| crystal | space group | system | theory | remark | result | observed |
|---|---|---|---|---|---|---|
| Li₃Ni₄Ge₂(0001) slab | P-3m1, #164 | - | r²SCAN | - | surface energy per unit area 0.72 J/m2 | - |
| Sc₂Fe₃Si | P6₃/mmc, #194 | - | Meep, on r2SCAN | - | extinction ratio of the wire-grid polariser at a wavelength of 365 nm 28.2 dB; pass-axis transmittance of the wire grid at 365 nm 66 % | - |
| Na₂ZnPtO₄ | P2/m, #10 | - | G0W0 with spin-orbit coupling | - | theoretical bandgap energy 3.18 eV | - |
| CuMgGaTe3 | Cm | - | r2SCAN+rVV10 | - | magnetization M 0.00 μB/atom | - |
| Gd₃SbO₇ | Cmcm, #63 | - | HSE | - | theoretical direct band gap 4.94 eV | - |
| Gd3CdAlS7 | P63 | temperature: 300 | Boltzmann equation in the hybrid HSE06 | without scattering by spins | average lattice thermal conductivity at 300 K from the Boltzmann transport equation (HSE06) 1.41 W/m-K; lattice contribution to the thermal conductivity at 300 K, minimized over direction (Boltzmann equation, HSE06 hybrid functional) 1.22 W/m-K; lattice thermal conductivity anisotropy ratio κ_max/κ_min at 300 K (BTE, HSE06) 1.47 | - |
| AgInGeS4 | I-4 | (001) surface | r2SCAN+rVV10 | - | surface energy per unit area 0.41 J/m2 | - |
| MgAl₂SiN₄ | Pmn2₁, #31 | - | DD-RSH-CAM | - | theoretical bandgap energy 6.56 eV | - |
| ScGaO3 | P63cm | - | an optimally tuned hybrid (PBE-based, with a spin-orbit correction) | - | theoretical difference between the minimum direct gap and the fundamental gap with the optimally tuned hybrid functional 0.12 eV | - |
| Hf₂Pt₃Zn | P4mm, #99 | - | r²SCAN | - | shear modulus μ 68 GPa; Young's modulus 182 GPa | - |
| Ca₂Nb₂O₇ | P-31m, #162 | - | r²SCAN | - | shear modulus μ 24 GPa; Young's modulus 66 GPa | - |
| LaZnSn | P6₃/mmc, #194 | - | r2SCAN, intrinsic part, bands filled at 300 K | - | unconventional spin Hall conductivity (r²SCAN, spin polarisation along the spin flow) 4 ħ/e S/cm; spin Hall conductivity (r2SCAN) -13 ħ/e S/cm | - |
| Pt₂Sn₃ | P6₃/mmc, #194 | - | Meep, on r2SCAN | - | contrast for dense lines and spaces on the mask 93.3 %; mask-induced best-focus difference between two pitches 9.4 nm | - |
| MgZn3Te4 | I-42m | - | r2SCAN+rVV10 | - | largest principal value of the r2SCAN BTE lattice thermal conductivity tensor at 300 K 12.97 W/m-K | - |
| ordered CdSn₀.₅Si₀.₅As₂(100) slab | I-4, #82 | - | r2SCAN+rVV10 | - | surface energy per unit area 0.85 J/m2 | - |
| Cu₂MgSiSeS₃ | Cm, #8 | - | ensemble Monte Carlo (on r2SCAN's valleys corrected by HSE06) | - | (v_peak − vd(2E_peak))/v_peak for electrons at 600 K 25 %; electron peak velocity v_peak at 600 K 0.85 10⁷ cm/s; electric field to reach 90% of the maximum electron drift velocity at 600 K 51 kV/cm; Monte Carlo electron mobility along the field at 600 K 190 cm²/(V s); field of maximum electron drift velocity E_peak (T = 600 K) 74 kV/cm; average energy per electron at 600 K in an electric field of 100 kV/cm 0.297 eV | - |
| pseudobrookite-type CoTi₂O₅ | - | temperature: 300 | HSE | without scattering by spins | κph at 300 K along the most thermally conductive direction, from the BTE at the HSE06 level 8.93 W/m-K; mean phonon thermal conductivity κph at 300 K for isotopically pure material (Boltzmann transport, HSE06) 8.16 W/m-K; phonon thermal conductivity along a at 300 K from the BTE with HSE06 force constants 8.93 W/m-K; κ_lat along the b axis at 300 K from the phonon Boltzmann equation in HSE06 7.83 W/m-K; c-axis lattice thermal conductivity at 300 K from the Boltzmann transport equation with HSE06 7.68 W/m-K | thermal conductivity 3.045 W/(m K) (polycrystal, 295 K, transient plane source) |
| WGeAs | C2/m | - | r²SCAN | - | slope of wavenumber versus pressure for the highest mode at the Brillouin zone centre 2.66 cm⁻¹ per GPa; Grüneisen parameter γ of the highest Γ-point mode 1.52; dω/dP of the highest Raman-active mode 2.66 cm⁻¹ per GPa; minimum Grüneisen parameter of zone-center modes above 50 cm⁻¹ 0.46; bulk modulus K under hydrostatic loading 158 GPa; maximum phonon frequency ω_max at the Gamma point (no NAC) 276 1/cm | - |
| SrPt₆As₂ | Pa-3, #205 | wavelength: 532, thickness: 10 | GGA-PBEsol | - | lowest of the three principal plasma energies 1.75 eV; middle principal plasma frequency normalised by the highest 1; reflectivity at 532 nm 52 %; plasmonic quality factor −ε1/ε2 at 532 nm 0.01; L* value 78; color coordinate a* 0.00 | - |
| Pd₇AuAs₂ | I4/mmm, #139 | - | Eliashberg theory (on r2SCAN's linear response, with PBEsol's spin-orbit correction) | - | r2SCAN electronic specific heat coefficient γ, including any spin-orbit correction 18.10 mJ/(mol K²); anisotropic Migdal–Eliashberg critical temperature Tc (r²SCAN, SOC-corrected where applicable) 0.4 K; λep (r2SCAN, with any SOC correction) 0.41; r2SCAN-based isotropic Migdal–Eliashberg critical temperature corrected for spin-orbit interaction where applicable 0.2 K; clean-limit λL (r2SCAN, SOC-corrected where applicable) 52 nm; clean-limit coherence length (r2SCAN, with any SOC correction) 2399 nm | - |
| SnSiTe₃(0001) slab | P-31m, #162 | - | r2SCAN+rVV10 | - | surface energy per unit area 0.16 J/m2 | - |
| stishovite (SiO2) | P42/mnm | - | harmonic phonons in HSE06 (as a correction to r2SCAN's) | - | ⟨ωph⟩ (HSE06) 591 1/cm; ZPE (HSE06) 110.0 meV per atom; lowest phonon frequency at cell-doubling wavevectors (HSE06, negative if imaginary) 247 1/cm; phonon ω_max (HSE06) 1069 1/cm; per-axis RMS thermal displacement of O atoms at 0 K from HSE06 0.0444 Å; HSE06 mean force constant of O 406 N/m | - |
| Ba4ZrO6 | R-3c | - | r²SCAN | - | formation energy from the elements -3.11 eV per atom | - |
| BaCu₂As₂ | I4/mmm, #139 | - | r2SCAN+rVV10 | - | Drude plasma frequency for E ∥ a 4.65 eV; Drude plasma frequency for E ∥ b 4.65 eV; ωp,c 3.23 eV; plasma frequency maximized over polarization directions 4.65 eV | - |